compound & symmetry & case & method & remark & result & experiment \\
\hline
Ag2MnTeO6 & #146 & - & DFT-HSE06 & - & maximum local spin moment 2.986 Bohr magnetons; median optical excitation energy 6.570 eV & - \\
TaNbTe & P4mm & - & vdW-DF3-opt1 & - & D(E) averaged from about 0.2 eV below to about 0.2 eV above E_F 0.766 states/eV per atom & - \\
AgVI4 & #5 & - & DFT-PBEsol & doubtful & hole effective mass m_h* harmonically averaged over directions 1.886 mₑ & - \\
Zr2SiGeO8 & #119 & - & DFT-PBEsol & - & enthalpy of formation -2.96 eV per atom & - \\
SnGe & #216 & - & PET-OMat-S (machine-learned potential) & - & volume per atom 30.0 Å³ per atom & - \\
Au2TeBr6 & #148 & - & rev-vdW-DF2 & - & lowest Γ-point phonon frequency excluding acoustic modes (imaginary reported as negative) 27.20 cm^-1 & - \\
BeZnSiGeAs4 & C2 & I-4 order & DFT-PBEsol & - & volume per atom 20.5 Å³ per atom & - \\
C40 VSi2 & P6222 & +0.5% biaxial strain in the (11-20) plane & DFT-r2SCAN & - & volume per atom 12.6 Å³ per atom & unstrained VSi2 (P6422): volume = 12.82 Å³/atom (diffraction) \\
Sc2Ge3S3Te3 & R3m & - & rVV10 & - & calculated electronic band gap 0.00 eV & - \\
C4H7BrINTe2 & #9 & - & DFT-HSE06 & - & volume per atom 18.5 Å³ per atom & - \\
MgAg2SnS4 & #111 & - & SevenNet-l3i5 (machine-learned potential) & without LO-TO splitting & top zone-centre optical mode 313 cm^-1 & - \\
cobalt monogermanide & #191 & - & DFT (LDA) & - & calculated electronic band gap 0.00 eV & CoGe (P213): band gap = 0 eV (metallic, no gap) \\
Ti4VIn3 & #139 & uniaxial strain ∥ [100]: +2% & DFT-PBEsol & - & volume per atom 17.5 Å³ per atom & - \\
ZrTaMo4 & #65 & applied [010]–[001] shear of +3.6% & DFT-r2SCAN & - & D(E) averaged from about 0.2 eV below to about 0.2 eV above E_F 0.521 states/eV per atom; strain energy per atom 5.703 meV atom⁻¹; τ 2.970 GPa & - \\
PdNb2S6 & C2/m & at 1 GPa & r2SCAN+D3(BJ) & - & D(E) averaged from about 0.2 eV below to about 0.2 eV above E_F 0.142 states/eV per atom & - \\
C5H4N2S2 & P21/m & - & r2SCAN+D3(BJ) & - & S-site bond distance averaged over the first neighbor shell 1.683 Å & - \\
MnRh2Al4 & P4/mmm & on the lattice of MnRh2Cd4 & DFT-PBEsol & - & C33 67.77 GPa; C44 49.90 GPa; maximum local spin moment 3.269 Bohr magnetons; Voigt-Reuss-Hill Poisson ratio ν_VRH 0.198; longitudinal sound speed in the polycrystalline material 4.266 km s⁻¹; isotropic aggregate V_S 2.617 km s⁻¹ & - \\
ScTiPbN & #186 & - & DFT-PBEsol & - & volume per atom 15.8 Å³ per atom & - \\
Zr2MnRh & #65 & - & MACE-MPA-0 (machine-learned potential) & - & volume per atom 17.1 Å³ per atom & - \\
TaTi3Se6Te2 & #187 & - & rev-vdW-DF2 & - & volume per atom 23.1 Å³ per atom & - \\
palladium monosilicide & #12 & - & DFT-r2SCAN & - & D(E) averaged from about 0.2 eV below to about 0.2 eV above E_F 0.257 states/eV per atom; G_VRH 49.62 GPa; aggregate Young's modulus Y (VRH) 134.8 GPa; Voigt-Reuss-Hill Poisson ratio ν_VRH 0.358; longitudinal sound speed in the polycrystalline material 5.526 km s⁻¹; isotropic aggregate V_S 2.599 km s⁻¹ & - \\
CI4 & I-42m & +0.8% uniaxial strain along [110] & TASK & - & calculated electronic band gap 1.81 eV & - \\
In2Al3PAs4 & #44 & - & evGW0@PBEsol & - & calculated electronic band gap 1.85 eV & - \\
NaCaTiBiO6 & F-43m & - & DFT-PBEsol & - & volume per atom 12.7 Å³ per atom & - \\